First-principles data

At the DFT (PBE) level, alpha-TeO2 (+1.6% biaxial strain in the (001) plane) (remark: without LO-TO splitting) shows a highest zone-center phonon of 727 cm-1. Experiment gives TeO2 (P41212) a highest zone-centre phonon of 786 cm⁻¹ (at 85 K, by Raman scattering, on a single crystal). According to DFT-LDA, 1T-NiTe2 (P-3m1) (+1% biaxial strain in the (0001) plane) (remark: without LO-TO splitting) has a highest zone-center phonon of 221 cm-1. At the MACE-MPA-0 (machine-learned potential) level, ScInO3 (R3c) (remark: without LO-TO splitting) shows a highest zone-center phonon of 606 cm-1. At the DFT (PBE) level, a sheet of WS2 (remark: without LO-TO splitting) shows a highest zone-center phonon of 427 cm-1. According to rigid-ion Morse (force field), TiSrO3 (P4mm) (remark: doubtful; without LO-TO splitting) has a highest zone-center phonon of 691 cm-1. Experimentally, TiSrO3 (cubic perovskite, Pm-3m) has a highest zone-centre phonon of 544 cm⁻¹ (single crystal, 300 K, infrared ellipsometry). At the DFT (PBE) level, Ga2PCl (Pmn21) (remark: without LO-TO splitting) shows a highest zone-center phonon of 319 cm-1. At the DFT (PBEsol) level, CsCl-type CoSi (Pm-3m) (at 1.5 GPa) (remark: without LO-TO splitting) shows a highest zone-center phonon of 289 cm-1. Experiment gives CoSi (B20 cubic, P213) at ambient pressure a highest zone-centre phonon of 423.4 cm⁻¹ (single crystal, 40 K, inelastic neutron scattering). According to DFT (PBEsol), thortveitite-type In2Ge2O7 (C2/m) (remark: without LO-TO splitting) has a highest zone-center phonon of 979 cm-1.